Simulation summary

- Pd6GeSi2 (P-6), under 9 GPa: PW91 DOS within ~0.2 eV of EF 0.231 states/eV per atom
- WCoAl2 (P4/mmm): PBE cell volume per atom 13.5 Å³ per atom
- CaTl2Si2 (P4mm), at the lattice parameters of CaIn2Si2: PBEsol (remark: doubtful: the k-mesh, or the interpolation on it, may be too coarse) DOS within ~0.2 eV of EF 0.188 states/eV per atom
- MoSiC2 (P63mc): PBE E_f 0.29 eV per atom
- ordered W0.25Mo0.75Se1.25Te0.75 (P3m1), under 2 GPa: HSE06@PBE theoretical minimum direct band gap 1.364 eV
- PbCa3O4 (C2/m): PBEsol theoretical band gap 2.57 eV
- NbW2Ge3Si3 (I4mm), ε_biax = -2% in the (100) plane: r2SCAN theoretical band gap 0.00 eV
- TiSe2, two-dimensional (2D) nanosheet: r2SCAN DOS within ~0.2 eV of EF 0.262 states/eV per atom
- NaLaTi2O6 (I-42m), uniaxially strained by -1.5% along [001]: PBE theoretical band gap 1.96 eV
- InGa4AlP6 (R3), +2% biaxial strain in the (0001) plane: HSE06@PBE theoretical band gap 1.73 eV
- NiZnSn2 (P-3m1): PBEsol unit-cell parameter a 4.164 Å, length of lattice vector c 4.978 Å, ρ 8.031 g/cc, avg. NN distance rNN 2.554 Å, shortest center-to-vertex distance in the Zn coordination polyhedron 2.489 Å, maximum first-shell bond length around zinc 2.806 Å
- ordered CuGa0.5Al0.5O2 (P-3m1): revPBE+D3(BJ) electron effective mass m* 0.55 m_0
- Nb3Ru2Al7 (Fmmm), ε_biax = -0.5% in the (100) plane: SCAN DOS within ~0.4 eV of EF 0.646 states/eV per atom
- RhPtO4 (Pmmm): r2SCAN DOS within ~0.4 eV of EF 0.512 states/eV per atom
- ordered In0.5Ga0.5N (P-4m2): HSE06@PBE theoretical band gap 1.35 eV [experiment: In0.5Ga0.5N (alloy, wurtzite, P63mc): band gap 1.75 eV (film, 295 K, optical absorption)]
- YCuNi4 (Cmmm): PBE (remark: without LO-TO splitting) highest phonon wavenumber at q = 0 (without LO–TO splitting) 326 1/cm
- LaBiAl2O6 (P4/nbm): revTPSS (remark: doubtful: it includes the strain energy of another functional's geometry) E − E(I-42m ordering) 3.826 meV atom⁻¹
- PbHgS2 (Amm2): LDA DOS within ~0.2 eV of EF 0.366 states/eV per atom, average band velocity magnitude at EF 3.936 10⁵ m/s
- Li3As2SbO6 (C2/m): PBE E_f -1.21 eV per atom
- ZnGaAl (P4mm): LDA DOS within ~0.2 eV of EF 0.334 states/eV per atom, average band velocity magnitude at EF 12.44 10⁵ m/s
- PbBiFeTiO6 (Imm2): mBJ largest local magnetic moment (spin contribution) 4.050 μ_B
- fcc Fe (Fm-3m): PBE (remark: not the ground state) bulk modulus B0 210 GPa [experiment: bulk modulus 127 GPa (fcc, zero-pressure value from linear pressure fit, synchrotron X-ray diffraction)]
- ScGaO3 (R32): PBEsol cell volume per atom 10.7 Å³ per atom
- ZrV3Si2Ge2 (Pm), at the lattice parameters of ZrTi3Si2Ge2: PBEsol avg. NN distance rNN 2.529 Å, mean V-site bond distance (CN = 7) 2.651 Å
- Mo2GaC MAX phase: revTPSS DOS within ~0.2 eV of EF 0.551 states/eV per atom
- KTi2TaO6 (P4mm), under 10 GPa: AM05 (remark: not the ground state) magnetic moment 0.14 μ_B/atom
- MgHfAs2 (R-3m): PET-OMAD-S (machine-learned potential) lowest optical phonon frequency at Γ (imaginary shown as negative) 107.0 1/cm
- ordered PbHf0.5Zr0.5O3 (P4/mmm), under 9 GPa: PBEsol theoretical minimum direct band gap 2.377 eV
- WSiC2 (P63mc): PBE DOS within ~0.2 eV of EF 0.362 states/eV per atom, polycrystalline shear modulus in the Voigt-Reuss-Hill approximation 115.0 GPa, VRH-averaged elastic modulus E 294.4 GPa, stiffness matrix element C11 400.0 GPa, stiffness matrix element C12 141.9 GPa, stiffness matrix element C13 114.9 GPa
- ordered GaSb0.5As0.5 (P3m1): PBE+D3(BJ) cell volume per atom 25.9 Å³ per atom
- Zr4CoAg (I422): PBE E_f -0.06 eV per atom
- ordered MnGa0.5Al0.5In (P4mm): PBEsol (remark: not the ground state) cell volume per atom 16.7 Å³ per atom